Calculated properties

trigonal GaCaLiF6 (11-20) (space group No. 149), thickness t = 10.2 Å
functional: sX-LDA
computed E_gap: 7.6 eV

hexagonal BeO (0001) (space group No. 176), thickness t = 6.9 Å
functional: GGA-PBEsol
computed E_gap: 5.9 eV
experiment: bulk BeO (wurtzite, P63mc): band gap = 10.6 eV

TaWC2 (space group P-6m2), (11-20) surface, 5.9 Å film
functional: HSEsol
computed E_gap: 0.0 eV

monoclinic Zn9Sc2Ca (100) (space group No. 12), thickness t = 12.8 Å
functional: HISS
computed E_gap: 0.0 eV

tetragonal Al2Ga2Mg (space group No. 139)
functional: HISS
computed E_gap: 0.0 eV

rhombohedral RhSrF6 (11-20) (space group No. 166), thickness t = 3.6 Å
functional: HSE06
computed E_gap: 2.5 eV

Ga5N2P2As (space group Imm2), (100) surface, 3.6 Å film
functional: GGA-PBEsol
computed E_gap: 0.5 eV

Ba2SbSnP (space group P21/m)
functional: r²SCAN
remark: doubtful: the gap is so narrow that the bands may be crossed or inverted
computed E_gap: 0.1 eV

HfZrMoO6 (space group P1)
functional: PBEsol+DMFT
computed E_gap: 0.0 eV

Sc4Ni5Zn (space group P4/mmm), (110) surface, 8.8 Å film
functional: HSEsol
computed E_gap: 0.0 eV

tetragonal Al4GaN5 (100) (space group No. 82), thickness t = 3.5 Å
functional: HSE06
computed E_gap: 1.6 eV

L21 GaCo2Ta
functional: PBEsol+DMFT
computed E_gap: 0.0 eV

monoclinic K2Se5 (space group No. 12)
functional: HSE12s
computed E_gap: 1.6 eV

tetragonal LaNaRb2F6 (100) (space group No. 87), thickness t = 12.7 Å
functional: HISS
computed E_gap: 7.6 eV

rhombohedral Ge5SSe3Te (11-20) (space group No. 160), thickness t = 4.0 Å
functional: r²SCAN
computed E_gap: 1.2 eV

tetragonal MoTaN (110) (space group No. 129), thickness t = 4.3 Å
functional: r2SCAN+SOC
computed E_gap: 0.0 eV

orthorhombic Zr2Ni2Ge3 (space group No. 63)
functional: HSE06
computed E_gap: 0.0 eV

rhombohedral NiPdF6 (11-20) (space group No. 148), thickness t = 9.8 Å
functional: HSE06
computed E_gap: 2.9 eV

orthorhombic ZnMg2SSe2 (100) (space group No. 36), thickness t = 18.5 Å
functional: HISS+SOC
computed E_gap: 4.0 eV

orthorhombic SrO2 (100) (space group No. 71), thickness t = 10.5 Å
functional: HISS
computed E_gap: 4.0 eV

monoclinic Al2NP (space group No. 8)
functional: HSE06
computed E_gap: 0.9 eV

hexagonal In3CuPd2La3 (space group No. 189)
functional: HSE06
computed E_gap: 0.0 eV

orthorhombic Au2SrSiSe4 (100) (space group No. 23), thickness t = 16.4 Å
functional: SCAN+rVV10
computed E_gap: 1.4 eV

tetragonal InPtY2 (110) (space group No. 123), thickness t = 10.0 Å
functional: HSE06
computed E_gap: 0.0 eV